DFT results

| Crystal | Space group | Case | Method | Remark | Result | observed |
|---|---|---|---|---|---|---|
| Pb2SnNb3O9 | P-3m1 | +1.6% biaxial strain in the (0001) plane, other dimensions held | GGA-PBEsol | - | density of electronic states g(E) within roughly 0.4 eV on either side of the Fermi level 0.365 states/eV per atom; E_strain 7.997 meV per atom; mean in-plane stress (negative in compression) 5.967 GPa | - |
| tetragonal Fe2CoPd | P4/mmm, No. 123 | in the unit cell of Fe2CoNi | GGA-PBEsol | - | density of electronic states g(E) within roughly 0.4 eV on either side of the Fermi level 1.202 states/eV per atom; spin polarization around the Fermi energy 7.01 %; largest on-site spin moment 2.689 μ_B | - |
| monoclinic PdPtGeSi | Pm, No. 6 | -1.2% [001] uniaxial strain | GGA-PBE | - | density of electronic states g(E) within roughly 0.4 eV on either side of the Fermi level 0.273 states/eV per atom; E_strain 1.104 meV per atom; uniaxial normal stress (compression negative) -1.882 GPa | - |
| orthorhombic CdTe5 | Pmna, No. 53 | +1% [010] uniaxial strain, lateral dimensions fixed | PBEsol+D3(BJ) | - | density of electronic states g(E) within roughly 0.4 eV on either side of the Fermi level 0.512 states/eV per atom | - |
| trigonal GeGaSb3Te7 | P3m1, No. 156 | - | LDA | - | density of electronic states g(E) within roughly 0.4 eV on either side of the Fermi level 0.288 states/eV per atom | - |
| monoclinic Ni3CdGe4Se8 | Pm, No. 6 | - | r²SCAN | - | density of electronic states g(E) within roughly 0.4 eV on either side of the Fermi level 0.523 states/eV per atom | - |
| orthorhombic NbWTi2O8 | Immm, No. 71 | +4.5% [100] uniaxial strain | rSCAN | - | density of electronic states g(E) within roughly 0.4 eV on either side of the Fermi level 0.597 states/eV per atom | - |
| trigonal TaWCrC | P-3m1, No. 164 | P-3m1 atomic arrangement with 17% mixed pairs | rSCAN | - | density of electronic states g(E) within roughly 0.4 eV on either side of the Fermi level 0.712 states/eV per atom | - |
| beta-cobalt | - | - | GGA-PBE | doubtful | density of electronic states g(E) within roughly 0.4 eV on either side of the Fermi level 2.295 states/eV per atom | - |
| orthorhombic CoNi3Si8 | Pmmm, No. 47 | -1.5% (001) biaxial strain | vdW-DF2 | - | density of electronic states g(E) within roughly 0.4 eV on either side of the Fermi level 0.181 states/eV per atom | - |
| Zr5Sn3O | P63/mcm | +4.5% shear strain between [0001] and [1-100] | LDA | - | density of electronic states g(E) within roughly 0.4 eV on either side of the Fermi level 0.504 states/eV per atom; E_strain 8.840 meV per atom; shear stress 3.401 GPa | - |
| orthorhombic TiNiSi | - | - | GGA-PBEsol | - | density of electronic states g(E) within roughly 0.4 eV on either side of the Fermi level 0.534 states/eV per atom | - |
| monoclinic Zr2VN3 | C2/m, No. 12 | +2% biaxial strain parallel to (001), zero out-of-plane strain | GGA-PBEsol | - | density of electronic states g(E) within roughly 0.4 eV on either side of the Fermi level 0.450 states/eV per atom; largest on-site spin moment 1.539 μ_B; E_strain 15.78 meV per atom; mean in-plane stress (negative in compression) 11.33 GPa | - |
| trigonal YSc2N3 | P-3m1, No. 164 | +0.5% (0001) biaxial strain | LDA (VWN) | - | density of electronic states g(E) within roughly 0.4 eV on either side of the Fermi level 0.042 states/eV per atom | - |
| monoclinic Si2CGe | Cm, No. 8 | +1.2% (010) biaxial strain | GGA-PBEsol | - | density of electronic states g(E) within roughly 0.4 eV on either side of the Fermi level 0.214 states/eV per atom; mean in-plane stress (negative in compression) 1.913 GPa | - |
| rhombohedral VW2N3 | R32, No. 155 | +1.2% (0001) biaxial strain | LDA | - | density of electronic states g(E) within roughly 0.4 eV on either side of the Fermi level 0.500 states/eV per atom; E_strain 6.396 meV per atom; mean in-plane stress (negative in compression) 9.138 GPa | - |
| KIr4O8 | I4/m | -2% biaxial strain in the (001) plane | GGA-PBE | doubtful | density of electronic states g(E) within roughly 0.4 eV on either side of the Fermi level 0.522 states/eV per atom; E_strain 6.772 meV per atom | - |
| TiTaW2 | P-3m1 | +2% uniaxial strain along [11-20], other dimensions held | LAK | - | density of electronic states g(E) within roughly 0.4 eV on either side of the Fermi level 0.985 states/eV per atom; E_strain 6.105 meV per atom; uniaxial normal stress (compression negative) 5.996 GPa | - |
| trigonal GaB5N5P | P3m1, No. 156 | - | rev-vdW-DF2 | - | density of electronic states g(E) within roughly 0.4 eV on either side of the Fermi level 0.135 states/eV per atom | - |
| monoclinic Ti2IrNiSi2 | P21/m, No. 11 | -1.5% [001] uniaxial strain | r²SCAN | doubtful: the average over energy may be far from the value at the Fermi level itself, and can even change the other way | density of electronic states g(E) within roughly 0.4 eV on either side of the Fermi level 0.620 states/eV per atom | - |
| orthorhombic NbMo | Cmmm, No. 65 | - | WC | - | density of electronic states g(E) within roughly 0.4 eV on either side of the Fermi level 0.662 states/eV per atom | - |
| tetragonal CoAgAl2 | P4/mmm, No. 123 | (100)-layered antiferromagnetic order | GGA-PBEsol | - | density of electronic states g(E) within roughly 0.4 eV on either side of the Fermi level 0.461 states/eV per atom; largest on-site spin moment 0.216 μ_B; E − E(FM start) 21.25 meV per Co atom | - |
| ScB2N3 | P63/mmc | on the lattice of AlB2N3 | r2SCAN+rVV10 | - | density of electronic states g(E) within roughly 0.4 eV on either side of the Fermi level 0.580 states/eV per atom | - |
| orthorhombic GeWO5 | Pmma, No. 51 | - | GGA-PBEsol | doubtful | density of electronic states g(E) within roughly 0.4 eV on either side of the Fermi level 0.159 states/eV per atom | - |
| Ge | I4/mmm | started as Immm | GFN1-xTB (tight binding) | - | density of electronic states g(E) within roughly 0.4 eV on either side of the Fermi level 0.508 states/eV per atom; energy relative to the diamond cubic phase 809.5 meV per atom | - |
| monoclinic Zr2TiSnS8 | P2/m, No. 10 | +1.5% [100] uniaxial strain | PBE+D3(BJ) | - | density of electronic states g(E) within roughly 0.4 eV on either side of the Fermi level 0.131 states/eV per atom; E_strain 1.663 meV per atom; uniaxial normal stress (compression negative) 1.751 GPa | - |
| W3Mo2Si10 | Fmmm | +1.5% uniaxial strain along [100] | GGA-PBEsol | - | density of electronic states g(E) within roughly 0.4 eV on either side of the Fermi level 0.122 states/eV per atom; E_strain 4.072 meV per atom; uniaxial normal stress (compression negative) 6.606 GPa | - |
| rhombohedral RuCo3Si8 | R-3m, No. 166 | +1.2% [1-100] uniaxial strain | GGA-PBE | - | density of electronic states g(E) within roughly 0.4 eV on either side of the Fermi level 0.371 states/eV per atom; E_strain 0.777 meV per atom; uniaxial normal stress (compression negative) 1.564 GPa | - |
| cubic Te (tellurium) | Pm-3m, No. 221 | at 4 gigapascals | AM05 | - | density of electronic states g(E) within roughly 0.4 eV on either side of the Fermi level 0.517 states/eV per atom | - |
| cubic CuAlCr4S8 | F-43m, No. 216 | -2% (111) biaxial strain | GGA-PBE | - | density of electronic states g(E) within roughly 0.4 eV on either side of the Fermi level 0.106 states/eV per atom; spin polarization around the Fermi energy 29.28 %; largest on-site spin moment 2.975 μ_B | unstrained CuAlCr4S8 (F-43m): ordered moment = 2.2 μB (for Cr, 2 K, powder neutron diffraction) |
| cubic CuNi2O4 | Fd-3m, No. 227 | - | LDA+U | doubtful: a missing or small moment may come from starting with too little spin, or none | density of electronic states g(E) within roughly 0.4 eV on either side of the Fermi level 0.556 states/eV per atom | - |
| Cu8S7Se | P3m1 | - | GGA-PBE | - | density of electronic states g(E) within roughly 0.4 eV on either side of the Fermi level 0.710 states/eV per atom | - |